| Compound | Symmetry | Case | Functional | Remark | Result | measured |
|---|---|---|---|---|---|---|
| antiperovskite Mn3AgN | Pm-3m | - | r²SCAN | - | bulk modulus 133 GPa | - |
| LiCa2Cu4FeO8 | P-4m2 | - | r2SCAN+U | - | density 5.09 g/cm³; energy above competing phases 115 meV/atom | - |
| Ir$_{16}$Sc$_6$Si$_7$ | Fm-3m | (331) face | r²SCAN | - | surface energy 2.1 J/m² | - |
| ZnAl2B2ON4 | P21 | - | r²SCAN | - | volume 10 Å³ per atom | - |
| Sn$_2$V$_2$Zn | Cmce | - | r²SCAN | - | energy of formation -0.1 eV per atom | - |
| IrNi$_2$O$_5$ | P-1 | - | HSE06 | - | calculated least direct gap 1.11 eV; density 7.70 g/cm³ | - |
| AlTiN | P3m1 | - | r²SCAN | - | volume 12 Å³ per atom | - |
| LiMgCr6GaC3 | Ama2 | - | r²SCAN | - | bulk modulus 93 GPa | - |
| F$_{23}$H$_6$Li$_6$MgO$_3$V$_3$ | R3 | - | HSE06 | - | calculated band gap 5.9 eV | - |
| Fe$_3$GaO$_9$Sc$_2$ | P-3c1 | - | r2SCAN+U, by a search for non-collinear orders | - | net moment with spins free to turn 0.00 μB per formula unit | - |
| HfTaMoSe6 | P-1 | - | r2SCAN+rVV10 | - | density 7.44 g/cm³; energy above competing phases 60 meV/atom; cohesive energy 5.16 eV/atom; states at Fermi level 0.15 per eV per atom | - |
| NiCoMoS4 | I-4 | - | r2SCAN+rVV10 | - | volume 16 Å³ per atom | - |
| AsSSc | Pnma | - | r²SCAN | - | energy of formation -1.5 eV per atom | - |
| Mg$_7$Mn$_6$NiO$_{14}$ | P4mm | - | r2SCAN+U | - | net moment 0.0 μB per atom | - |
| CoFe | P6$_3$/mmc | double counting: fixed, kelvin: 600 | r2SCAN+DMFT at 600 K with a fixed double counting | - | magnetic ions' share of the states at the poorer edge of the gap by DMFT, taken as 0 if there is no gap or a wide band sets it 0.00 % | - |
| boron trisulfide (B$_2$S$_3$) | Cc | - | r²SCAN | - | volume 39 Å³ per atom | B2S3 (P21/c): volume = 20.04 Å³/atom (diffraction) |
| GaO$_5$ScSi | P4mm | - | r²SCAN | - | net moment 0.0 μB per atom | - |
| Fe$_2$O$_5$V | Cmc2$_1$ | - | r2SCAN+U | - | shear modulus 72 GPa; Young's modulus 190 GPa | - |
| GeSe$_5$V$_2$ | C2/m | - | r2SCAN+rVV10 | the magnetic order is undecided | net moment 0.0 μB per atom | - |
| BiO$_6$Ti$_2$ | C2/m | - | r2SCAN+rVV10 | - | volume 12 Å³ per atom | - |
| iron ditelluride (FeTe$_2$) | P-3m1 | - | rev-vdW-DF2 | - | largest atomic moment 1.52 μB; magnetisation 0.00 T; size of the spin polarisation at Fermi level 0.00 %; lead of parallel spins over the best other order -37 meV per magnetic atom | - |
| InSn$_3$ | P6/mmm | - | r2SCAN+rVV10 | - | net moment 0.0 μB per atom | - |
| Sr2LaO3 | P-3m1 | - | r²SCAN | - | net moment 0.0 μB per atom | - |
| AsPSrZn$_2$ | P3m1 | - | r²SCAN | - | volume 21 Å³ per atom | - |